First-principles data

With PBE, we obtain for hexagonal PbZnPd₄ (space group P6̄m2, hexagonal) (on the lattice of Ni4ZnPb) a density of states N(E) averaged over approximately EF ± 0.2 eV of 0.322 states/eV per atom.

With PET-MAD-S 1.6 (machine-learned potential), we obtain for fluorite hafnium oxide a Voigt–Reuss–Hill shear modulus of 117.1 GPa, an E_VRH of 306.8 GPa, an elastic stiffness constant C11 of 581.3 GPa, an elastic stiffness constant C12 of 112.2 GPa, an elastic stiffness constant C44 of 70.64 GPa and a Poisson's ratio (Voigt–Reuss–Hill average) of 0.310. In experiments on HfO2 (P21/c), the shear modulus is 109.2 GPa (powder, sonic resonance at room temperature). In experiments on HfO2 (monoclinic, P21/c), the Young's modulus is 246 GPa (ceramic, 298 K). In experiments on HfO2 (phase not stated), the Poisson's ratio is 0.25 (bulk value).

Calculations on trigonal HgAs₂O₆ (space group P3̄1m, trigonal) (+2.25% biaxial strain in the (0001) plane) with PBEsol yield a ΔE vs. the undeformed cell of 12.59 meV per atom and an average in-plane stress (tensile positive) of 7.826 GPa.

Calculations on trigonal ZnCdS₂ (space group P3m1, trigonal) with PET-OMAD-S (machine-learned potential) yield an elastic stiffness constant C44 of 19.83 GPa.

Calculations on tetragonal Cr₂VTiC₂ (space group P4mm, tetragonal) with PBE (remark: doubtful: it includes the strain energy of another functional's geometry) yield a heat of formation of -0.48 eV per atom.

With MACE-MPA-0 (machine-learned potential), we obtain for hexagonal SnAg (space group P6̄m2, hexagonal) a heat of formation of 0.07 eV per atom.

Calculations on OsNBr (space group P-6m2) with LDA yield a density of states N(E) averaged over approximately EF ± 0.2 eV of 0.747 states/eV per atom.

With HSE06@PBE, we obtain for tetragonal AlGa₂InAs₄ (space group P4̄m2, tetragonal) (-3.6% uniaxial strain along [100]) a calculated energy band gap of 1.02 eV.

With PBE+D3, we obtain for triclinic SbI₃Cl₈ (space group P1̄, triclinic) (remark: doubtful) an average electron effective mass of 2.27 mₑ.

Calculations on hexagonal SnAgSc₂N₄ (space group P6̄m2, hexagonal) with vdW-DF-C09 yield a calculated energy band gap of 0.00 eV.

Calculations on monoclinic NiHf₃Si₄ (space group Pm, monoclinic) with revPBE (remark: doubtful: it includes the strain energy of another functional's geometry) yield a heat of formation of -0.52 eV per atom.

With PET-OMat-S (machine-learned potential), we obtain for orthorhombic Au₂Ag (space group Immm, orthorhombic) (-1.5% biaxial strain in the (001) plane) (remark: without LO-TO splitting) a highest phonon wavenumber at q = 0 (without LO–TO splitting) of 133 cm⁻¹.

Calculations on trigonal SrBa₂O₃ (space group P3̄m1, trigonal) (at 3 GPa) with HSE06@PBE yield a calculated energy band gap of 3.86 eV.

With PBE, we obtain for hcp copper (space group P6₃/mmc, hexagonal) (-2.4% biaxial strain in the (11-20) plane) a lowest optical-branch frequency at the BZ center (negative for an imaginary mode) of 114.6 cm⁻¹.

With PET-OMAD-S (machine-learned potential), we obtain for monoclinic GeSi₂O₆ (space group C2, monoclinic) (+0.75% uniaxial strain along [001]) an atomic volume of 13.2 Å3/atom.

Calculations on Ag2GaAlTe4 (space group I-4) with LDA yield a calculated energy band gap of 0.66 eV.

Calculations on Mg2PBr (space group R3m) with HSE06@PBE yield a calculated energy band gap of 1.24 eV.

Calculations on monoclinic Ni₅Ba₂Ge₄ (space group C2/m, monoclinic) with r²SCAN yield a min. Ba–1NN distance of 3.370 Å and a longest Ba–X distance (X = first-shell neighbor) of 4.092 Å.

Calculations on ψ-In₂Au₃ with PET-OMAD-S (machine-learned potential) yield a heat of formation of -0.17 eV per atom.

With PBEsol, we obtain for hexagonal VBaSe₃ (space group P6₃/mmc, hexagonal) (spins ferromagnetic) a unit-cell parameter a of 6.864 Å, a c-axis lattice parameter of 5.849 Å, a density of 5.918 g/cc and a mean distance to the closest neighbouring atom of 2.675 Å. Experimentally, VBaSe3 (P63/mmc) has a = 6.999, c = 5.862 Å (diffraction).

Calculations on rhombohedral InSc₃YN₅ (space group R3m, rhombohedral) (+1.5% shear strain between [1-100] and [0001]) with PET-OMat-S (machine-learned potential) yield a ΔE vs. the undeformed cell of 0.837 meV per atom and a tangential stress of 1.451 GPa.

Calculations on rhombohedral BiCo₂Zr₂Sb (space group R3m, rhombohedral) with GW (G0W0@PBEsol) yield a calculated minimum direct band gap of 1.248 eV.

With LDA, we obtain for cubic AgCoFeCr (space group F4̄3m, cubic) a density of states N(E) averaged over approximately EF ± 0.2 eV of 1.970 states/eV per atom, a mean Fermi velocity ⟨vF⟩ of 1.263 10⁵ m/s, a spin polarisation near the Fermi level of 13.13 % and a maximum local spin moment of 2.449 Bohr magnetons.

Calculations on a nanosheet of lead selenide with LDA yield a calculated energy band gap of 1.05 eV.

Calculations on LiNbO3-type magnesium metasilicate (+2.4% biaxial strain in the (0001) plane, other dimensions held) with PBE yield a static relative permittivity of 17.1. In the lab, unstrained MgSiO3 (enstatite, Pbca) shows a static permittivity of 8.23.

With PBEsol, we obtain for rhombohedral Sn₅C₄Ge (space group R3m, rhombohedral) (at 5 GPa) an atomic volume of 17.1 Å3/atom.

With SevenNet-l3i5 (machine-learned potential), we obtain for trigonal Pb₂SnSe₂Te (space group P3̄m1, trigonal) a bulk modulus of 43 GPa.

With PBE, we obtain for Cd6SSe2Te3 (space group C2) (remark: doubtful: the result may have an error that comes from the set-up or the analysis) a mean distance between the Cd site and its first-shell neighbors of 2.915 Å.

With LDA, we obtain for tetragonal FeMnP (space group P4/nmm, tetragonal) a density of states N(E) averaged over approximately EF ± 0.4 eV of 0.899 states/eV per atom and a maximum local spin moment of 2.186 Bohr magnetons. Experimentally, FeMnP (Pnma) has an ordered moment of 2.6 μB (for Mn).

With PBE, we obtain for monoclinic Zn₄SSe₃ (space group Cm, monoclinic) a ⟨d⟩ from the Zn site to its 4 NNs of 2.454 Å.

With PBE, we obtain for CsCl-type PdMg an atomic volume of 16.1 Å3/atom. Experimentally, it has a volume of 15.78 Å³/atom (diffraction).

With WC, we obtain for orthorhombic ZnMg₃S₃Se (space group Pmm2, orthorhombic) (-1% biaxial strain in the (001) plane) an atomic volume of 22.7 Å3/atom.